Simulation summary

compound, symmetry, theory, E_form [eV atom⁻¹], lab value
Cr23C6, Fm-3m, r²SCAN, 0.09, "formation enthalpy -328.4 kJ/mol (cubic, 298 K)"
Rb₅Li₆B₁₁O₂₂, C2, vdW-DF2, -2.57, -
Pb₅S₂I₆, C2/m, "HSE06, corrected for spin-orbit coupling", -0.58, -
wurtzite ZnO, -, LAK, -1.75, "formation enthalpy -348.3 kJ/mol (zincite, 298 K)"
Pd(IO₃)₂, Pbca, GGA-PBE, -0.27, -
olivine LiFePO₄, -, HSEsol, -2.32, formation enthalpy -1616 kJ/mol (high-temperature drop calorimetry)
AuCu3-type YbIn₃, -, r2SCANh, -0.48, -
Mn3Si, Fm-3m, revPBE+D3, -0.46, formation enthalpy -136.8 kJ/mol
orthorhombic Ag₂CrO₄, -, LAK, -1.30, formation enthalpy -712 kJ/mol (298 K)
beta-Ba₂TiO₄, -, HSE06+D3, -3.21, formation enthalpy -2243 kJ/mol
H₄B₂O₄, P2₁/c, GGA-PBEsol, -1.43, "H4B2O4 (phase not stated): formation enthalpy -335.6 kcal/mol (single crystal, 298 K, reaction calorimetry)"
CrB-type ScSi, Cmcm, HSE, -0.86, -
B20 PdGa, -, optB86b-vdW, -0.65, "formation enthalpy -143 kJ/mol (give or take 0.024, by high-temperature direct synthesis calorimetry)"
YCrO₄, I4₁/amd, r2SCAN+D4, -2.88, -
cubic Laves phase GdRh₂, -, PBE0, -0.82, "formation enthalpy -196.2 kJ/mol (powder, direct synthesis calorimetry)"
Ba₅In₄Te₄S₇, Imm2, r²SCAN, -1.57, -